DFT results

## orthorhombic AgCNS
HSE12s results
computed maximum gap around the Fermi energy: 3.578 eV
computed gap between the highest occupied and lowest unoccupied levels: 3.578 eV
experiment: AgCNS (C2/c): band gap 3.4 eV (powder, nanostructure, diffuse reflectance)

## WMo₂Te₆ (P-6m2), V_Te (q = 0) center (site 2 of 3), supercell of 36 atoms
LC-ωPBE results
computed maximum gap around the Fermi energy: 4.782 eV
computed gap between the highest occupied and lowest unoccupied levels: 4.782 eV

## Sc₄C₃ (I-43d), Ag_Sc center, 1/16 substitution
DFT-PBEsol results
computed maximum gap around the Fermi energy: 0.281 eV
computed gap between the highest occupied and lowest unoccupied levels: 0.000 eV

## CaLa₂ThN₄ (I4/mmm), Ce_Th center, 1/4 substitution
DFT-HSE06 results
computed maximum gap around the Fermi energy: 1.128 eV
computed gap between the highest occupied and lowest unoccupied levels: 1.128 eV